Computed values

At the HSEsol level, SrGe2Cl4 (P-3m1) shows a formation energy per atom of -1.5 eV per atom. In experiments on Cu2O (Pn-3m), the shear modulus is 10.35 GPa (cuprite) and the Young's modulus is 30.12 GPa (cuprite, 293 K). According to PBE, cuprite (Cu₂O) has a shear modulus G of 9 GPa and a tensile modulus of 25 GPa. Measurements on CdBa2S3 (Pnma) find a volume of 27.77 Å³/atom (diffraction). According to r2SCAN+rVV10, orthorhombic CdBa₂S₃ (Cmc2₁, #36) has a volume of 28 Å³/atom. Experimentally, YSi (Cmcm) has a band gap of 0 eV (metallic, no gap). At the r2SCAN level, CrB-type YSi shows a calculated band-gap energy of 0.0 eV. According to PBE, Mn3IrPd2 (P2/m) has a net magnetic moment μ of 0.0 μB/atom. At the PET-MAD corrected by r2SCAN, by classical dynamics at 300 K level, monoclinic B₂O₃ (P2, #3) (temperature: 1200) shows an αL(300 K) from MD with a DFT-corrected MLIP of 13.0 ×10⁻⁶ K⁻¹. According to r2SCAN+D4, monoclinic ZrCl₂ (C2/m, #12) has a volumetric mass density of 4.00 g/cm^3, an E_compound − E_competing phases of 103 meV/atom and a density of states at the Fermi energy of 0.17 per eV per atom. At the r2SCAN level, hexagonal IrLi (P-6m2, #187) shows a shear modulus G of 66 GPa and a tensile modulus of 174 GPa.